Computed values

When Ga2EuSe4 (Fddd, No. 70) is calculated with rVV10, the mean atomic volume is 26.9 Å³ per atom. Experiment gives Ga2EuSe4 (Fddd) a volume of 26.18 Å³/atom (diffraction). When Ag2CrO4 (Pnma) is calculated with PBE+D3 (remark: D3 may have made this false), the ΔEf is -1.07 eV atom⁻¹. In experiments on Ag2CrO4 (Pnma), the formation enthalpy is -176.2 kcal/mol (298 K). We ran r2SCAN meta-GGA on rock-salt RbCl and found that its static dielectric constant κ is 4.8. In the lab, RbCl (Fm-3m) shows a static permittivity of 4.92 (NaCl type). We ran r2SCAN meta-GGA on In3Gd (Pm-3m, No. 221) and found that its lattice parameter a is 4.643 Å. Experimentally, it has a = 4.607 Å (single crystal, 295 K, X-ray diffraction). When pseudowollastonite-type SrSiO3 is calculated with BLYP, the ΔEf is -3.13 eV atom⁻¹. In experiments on it, the formation enthalpy is -1601 kJ/mol, or -3.319 eV/atom (298 K). When hexagonal GaPtMn (P6_3/mmc, No. 194) is calculated with revTPSS, the lattice parameter a is 4.298 Å and the c lattice constant is 5.423 Å. When it is measured, a = 4.331, c = 5.574 Å (300 K, neutron powder diffraction). We ran DFT (PBE) on LiOH (P4/nmm) and found that its lattice parameter a is 3.568 Å. In the lab, it shows a = 3.557, c = 4.349 Å (tetragonal). When enargite-type Cu3PS4 is calculated with LAK, the ΔEf is -0.41 eV atom⁻¹. When W (Im-3m) is calculated with r²SCAN+D4, the B0 is 326 GPa. Experimentally, W (Im-3m) has a bulk modulus of 314 GPa (bcc). We ran r²SCAN+rVV10 on ilmenite-type TiNiO3 (remark: the highest of several in any direction; with HSE06's ε∞) and found that its LO(Γ) frequency is 804 1/cm. When Mn2CaO4 (Pbcm, No. 57) is calculated with r²SCANh, the mean atomic volume is 10.8 Å³ per atom. Measurements on it find a volume of 10.84 Å³/atom (280 K, diffraction). When lillianite Bi2Pb3S6 is calculated with HSE06 hybrid DFT (remark: it relaxed far from the starting structure), the calculated lowest direct bandgap is 1.20 eV. We ran HSE06 hybrid DFT on hexagonal La2O3 (P-3m1, No. 164) and found that its calculated lowest direct bandgap is 5.40 eV. Measurements on La2O3 (C-form, Ia-3) find an optical gap of 5.6 eV (film, onset of strong absorption, UV absorption edge). When PtMn (P4/mmm, No. 123) is calculated with BEEF-vdW, the spin moment at the Mn site is 3.86 μ_B. When it is measured, the ordered moment is 4.3 μB (for Mn, neutron diffraction). We ran DFT (PBE) on In2EuAs2 (P6_3/mmc, No. 194) and found that its mean atomic volume is 28.5 Å³ per atom. In experiments on it, the volume is 27.42 Å³/atom (90 K, diffraction). We ran r²SCANh on double perovskite TaYbBa2O6 and found that its calculated Eg is 3.37 eV. We ran r2SCAN meta-GGA on RbBa2P5O15 (Pc) and found that its calculated Eg is 5.94 eV. We ran r²SCAN+rVV10 on Ru2TiSi (Fm-3m) and found that its cohesive energy (Ec) is 6.76 eV atom⁻¹. We ran HSE06 hybrid DFT on tetragonal Mn2Sb (P4/nmm) and found that its lattice parameter a is 4.313 Å and its c lattice constant is 6.548 Å. When it is measured, a = 4.077, c = 6.545 Å (295 K, powder X-ray diffraction). When monoclinic W2YbKO8 is calculated with DFT-LDA, the lattice parameter a is 10.456 Å, the unit-cell parameter b is 10.179 Å, the c lattice constant is 7.350 Å and the β is 130.68 °. We ran HSE06 hybrid DFT on β-PbF2 and found that its lattice parameter a is 5.952 Å. When it is measured, a = 5.954 Å (fluorite or antifluorite type). When AlCaLiF6 (P-31c, No. 163) is calculated with r2SCAN meta-GGA, the cohesive energy (Ec) is 5.25 eV atom⁻¹. When CeSi (Pnma, No. 62) is calculated with DFT (PBEsol), the total magnetic moment per atom is 0.27 μB/atom. As measured, it has a saturation moment per atom of 0.875 μB (orthorhombic FeB-type, single crystal). We ran B3LYP on α-GeSe (remark: it relaxed far from the starting structure) and found that its ΔEf is -0.23 eV atom⁻¹. In the lab, it shows a formation enthalpy of -50.3 kJ/mol (298.15 K). When Cu2Sb (P4/nmm, No. 129) is calculated with rVV10, the ΔEf is 0.07 eV atom⁻¹. In the lab, it shows a formation enthalpy of -12 kJ/mol, or -0.04 eV/atom (thermochemical compilation). We ran revPBE on NaGe3P3 (Pmc2_1, No. 26) and found that its lattice parameter a is 3.686 Å, its unit-cell parameter b is 8.644 Å and its c lattice constant is 10.719 Å. As measured, NaGe3P3 (Pmc21) has a = 3.628, b = 8.407, c = 10.332 Å (93 K, diffraction, on the paper's own axes). We ran r2SCAN meta-GGA on RbTiO5As (Pna2_1, No. 33) and found that its ΔEf is -2.35 eV atom⁻¹. When cubic NbC is calculated with PET-MAD (a learned potential that was trained on r²SCAN), at its own relaxed structure and not DFT's, the ΔEf is -0.64 eV atom⁻¹. When it is measured, the formation enthalpy is -138.1 kJ/mol, or -0.7157 eV/atom (cubic, 298 K). We ran HSEsol on LiIO3 (P63) and found that its calculated lowest direct bandgap is 5.28 eV. When trirutile Ta2ZnO6 is calculated with revPBE+D3, the lattice parameter a is 4.766 Å and the c lattice constant is 9.222 Å. When tetragonal CdP2 (on the r2SCAN+rVV10 structure) is calculated with r2SCAN meta-GGA (remark: of the electrons alone, at long wavelengths), the real part of the refractive index is 2.99 and the optical anisotropy Δn is 0.0918. Experimentally, it has a refractive index of 3.422 (single crystal, at 632.8 nm, in the basal plane, 293 K). We ran vdW-DF-cx on pyrite-type SiAs2 (Pa-3) and found that its mean atomic volume is 18.4 Å³ per atom. As measured, it has a volume of 18.21 Å³/atom (diffraction).